Calculated properties

When RbAu(SO4)2 (space group P-1, triclinic) is calculated with r2SCAN meta-GGA, the pressure coefficient of the band gap dE_g/dP is -7.6 meV/GPa, the calculated bandgap volume deformation potential α_V is 0.16 eV, the calculated derivative of the smallest direct gap with respect to ln V is -0.09 eV and the bulk modulus is 20.5 GPa.

We ran r2SCAN meta-GGA on melilite-type Sr2MgSi2O7 and found that its pressure coefficient of the band gap dE_g/dP is 53.3 meV/GPa, its calculated bandgap volume deformation potential α_V is -5.04 eV, its calculated derivative of the smallest direct gap with respect to ln V is -5.06 eV and its bulk modulus is 94.5 GPa. In experiments on Sr2MgSi2O7 (P-421m), the bulk modulus is 107 GPa (high-pressure synchrotron X-ray diffraction).

When CaCr(PO4)2 (space group C2/m, monoclinic) is calculated with r2SCAN+U, the pressure coefficient of the band gap dE_g/dP is 22.9 meV/GPa, the calculated bandgap volume deformation potential α_V is -1.75 eV, the calculated derivative of the smallest direct gap with respect to ln V is -1.78 eV, the normalized volume derivative of the magnetic moment, (V/M)(dM/dV) is 0.43 and the bulk modulus is 76.1 GPa.

We ran r2SCAN+rVV10 on mixed-valence perovskite CsAuBr3 and found that its pressure coefficient of the band gap dE_g/dP is -252 meV/GPa, its calculated bandgap volume deformation potential α_V is 4.97 eV, its calculated derivative of the smallest direct gap with respect to ln V is 4.55 eV and its bulk modulus is 19.7 GPa.

When SrGd2O4 (space group Pnma) is calculated with r2SCAN meta-GGA, the pressure coefficient of the band gap dE_g/dP is -16.2 meV/GPa, the calculated bandgap volume deformation potential α_V is 1.64 eV, the calculated derivative of the smallest direct gap with respect to ln V is 1.64 eV, the normalized volume derivative of the magnetic moment, (V/M)(dM/dV) is 0.01 and the bulk modulus is 101 GPa.

When Sr2ZrO4 (space group Pbam, orthorhombic) is calculated with r2SCAN meta-GGA, the pressure coefficient of the band gap dE_g/dP is 10.6 meV/GPa, the calculated bandgap volume deformation potential α_V is -1.26 eV, the calculated derivative of the smallest direct gap with respect to ln V is -1.26 eV and the bulk modulus is 119 GPa.

When RbScSnCl6 (space group P312) is calculated with r2SCAN+rVV10, the pressure coefficient of the band gap dE_g/dP is -114 meV/GPa, the calculated bandgap volume deformation potential α_V is 1.41 eV, the calculated derivative of the smallest direct gap with respect to ln V is 1.59 eV and the bulk modulus is 12.4 GPa.

We ran r2SCAN+U on weberite-type Na2NiGaF7 and found that its pressure coefficient of the band gap dE_g/dP is 17.9 meV/GPa, its calculated bandgap volume deformation potential α_V is -1.24 eV, its calculated derivative of the smallest direct gap with respect to ln V is -1.24 eV, its normalized volume derivative of the magnetic moment, (V/M)(dM/dV) is -0.02 and its bulk modulus is 69.2 GPa.

When Ba3CaP2N6 (space group P-3m1, trigonal) is calculated with r2SCAN meta-GGA, the pressure coefficient of the band gap dE_g/dP is 35.6 meV/GPa, the calculated bandgap volume deformation potential α_V is -2.41 eV, the calculated derivative of the smallest direct gap with respect to ln V is -2.41 eV and the bulk modulus is 67.8 GPa.

We ran r2SCAN+rVV10 on Gd(NO3)3 (space group P21/c, monoclinic) and found that its pressure coefficient of the band gap dE_g/dP is -10.0 meV/GPa, its calculated bandgap volume deformation potential α_V is 0.24 eV, its calculated derivative of the smallest direct gap with respect to ln V is 0.14 eV, its normalized volume derivative of the magnetic moment, (V/M)(dM/dV) is 0.00 and its bulk modulus is 24.5 GPa.

We ran r2SCAN meta-GGA on rock-salt NaF (space group Fm-3m, cubic) and found that its pressure coefficient of the band gap dE_g/dP is 106 meV/GPa, its calculated bandgap volume deformation potential α_V is -5.80 eV, its calculated derivative of the smallest direct gap with respect to ln V is -5.80 eV and its bulk modulus is 54.5 GPa. When NaF (Fm-3m) is measured, the bulk modulus is 51.4 GPa (4.2 K).

We ran r2SCAN+rVV10 on Sn2WO5 (space group P21/c) and found that its pressure coefficient of the band gap dE_g/dP is -69.2 meV/GPa, its calculated bandgap volume deformation potential α_V is 2.05 eV, its calculated derivative of the smallest direct gap with respect to ln V is 1.74 eV and its bulk modulus is 29.6 GPa.

We ran r2SCAN meta-GGA on K2CdCr2O8·2H2O (space group P-1, triclinic) and found that its pressure coefficient of the band gap dE_g/dP is -9.3 meV/GPa, its calculated bandgap volume deformation potential α_V is 0.31 eV, its calculated derivative of the smallest direct gap with respect to ln V is -0.08 eV and its bulk modulus is 33.8 GPa.

We ran r2SCAN meta-GGA on Rb2Sr(SeO4)2 (space group R-3m, rhombohedral) and found that its pressure coefficient of the band gap dE_g/dP is 57.8 meV/GPa, its calculated bandgap volume deformation potential α_V is -2.42 eV, its calculated derivative of the smallest direct gap with respect to ln V is -2.42 eV and its bulk modulus is 41.9 GPa.

We ran r2SCAN+U on Ca2CrF8 (space group P-1, triclinic) and found that its pressure coefficient of the band gap dE_g/dP is -5.2 meV/GPa, its calculated bandgap volume deformation potential α_V is 0.38 eV, its calculated derivative of the smallest direct gap with respect to ln V is 0.33 eV, its normalized volume derivative of the magnetic moment, (V/M)(dM/dV) is 0.06 and its bulk modulus is 73.1 GPa.

We ran r2SCAN+U on V2(PO4)3 (space group P-1) and found that its pressure coefficient of the band gap dE_g/dP is 17.4 meV/GPa, its calculated bandgap volume deformation potential α_V is -1.06 eV, its calculated derivative of the smallest direct gap with respect to ln V is -0.50 eV, its normalized volume derivative of the magnetic moment, (V/M)(dM/dV) is 0.48 and its bulk modulus is 61.0 GPa.